ordered Zr0.25Ti0.75N (space group #166); r²SCAN; calculated bandgap: 0.00 eV
Sr3Mo2O9 (space group R-3c); r²SCAN; calculated bandgap: 3.10 eV
V3O5 (space group P2/c); r²SCAN+U; calculated bandgap: 0.56 eV; vs observed: optical gap = 0.62 eV (semiconducting low-temperature phase, single crystal, 296 K, direct-transition plot, approximate, reflectance)
trigonal GeSb4Te7 (space group P-3m1); HSE06+D3 (remark: without spin-orbit coupling); calculated bandgap: 0.12 eV; vs observed: GeSb4Te7 (amorphous): optical gap = 0.5 eV (film, optical transmission)
InNaP2Se6 (space group #163); HSE; calculated bandgap: 2.04 eV
Mg2SrP2 (space group #164); HSE; calculated bandgap: 2.10 eV
Zn2BO4H (space group #4); r²SCAN; calculated bandgap: 3.58 eV; vs observed: band gap = 5.33 eV (powder, 295 K, diffuse reflectance)
RhBO3 (space group #167); PBE0; calculated bandgap: 3.98 eV
TlMgCa (space group #189); r²SCAN; calculated bandgap: 0.00 eV
ordered Hg0.2Cd0.8O (space group #87); HSE; calculated bandgap: 0.00 eV
MgZrSb (space group I4/mmm); r²SCAN; calculated bandgap: 0.00 eV
VCo4Ga3 (space group I4/mmm); r²SCAN; calculated bandgap: 0.00 eV
BZT (barium zinc tantalum oxide); r²SCAN; calculated bandgap: 3.99 eV
TiKPSe5 (space group #12); r²SCAN+rVV10; calculated bandgap: 1.05 eV
SnAlAgTe4 (space group #82); HSE; calculated bandgap: 1.40 eV
RhMgP (space group #189); r²SCAN; calculated bandgap: 0.00 eV
Bi2O5S (space group #7); HSE; calculated bandgap: 4.00 eV
AlCd2CuTe4 (space group #82); r²SCAN+rVV10; calculated bandgap: 1.24 eV
TiSrSi2O7 (space group #63); HSE; calculated bandgap: 5.75 eV
BaMg3TiN4 (space group Cm); r²SCAN; calculated bandgap: 2.65 eV
In2CuAgSe4 (space group #82); r²SCAN+rVV10; calculated bandgap: 0.11 eV; vs observed: In2CuAgSe4 (alloy, I-42d): band gap = 1.14 eV (film, optical absorption)
chalcopyrite cadmium tin diphosphide; TASK; calculated bandgap: 1.37 eV; vs observed: band gap = 1.17 eV (chalcopyrite, direct, lowest interband transition A)
BaBS3 (space group P21/c); HSE; calculated bandgap: 3.82 eV
CuSbS3 (space group #148); r²SCAN+rVV10; calculated bandgap: 0.29 eV